HSE06, with r2SCAN's spin-orbit correction gives CdBaPF (No. 129) a calculated cell absorber E_g of 1.85 eV.

HSE06, without spin-orbit coupling gives alpha-ZnP2 a calculated cell absorber E_g of 2.19 eV. When it is measured, the band gap is 2.22 eV (roughly, an indirect gap, at 4.2 K, by optical absorption, on a single crystal).

HSE06, without spin-orbit coupling predicts that TiLi4S4 (No. 121) has a calculated cell absorber E_g of 3.49 eV.

HSE06, with r2SCAN's spin-orbit correction predicts that InAgBa2P2F2 (No. 115) has a calculated cell absorber E_g of 1.01 eV.

HSE06, with r2SCAN's spin-orbit correction and a shift set by hand gives Be2ZnTe3 (No. 9) (light: lamp, lifetime: 1, gap: HSE06, bands: semilocal, shift: -0.24) (remark: with an input set by hand) a calculated cell absorber E_g of 2.25 eV.

HSE06, with r2SCAN's spin-orbit correction predicts that PtZrGe (No. 216) has a calculated cell absorber E_g of 1.43 eV.

HSE06, with r2SCAN's spin-orbit correction gives Pt3Cs2Se4 (No. 69) a calculated cell absorber E_g of 2.24 eV.

HSE06, with r2SCAN's spin-orbit correction gives SnBeAg2Te4 (No. 82) (light: 520, lifetime: 1, gap: HSE06, bands: semilocal) a calculated cell absorber E_g of 0.93 eV.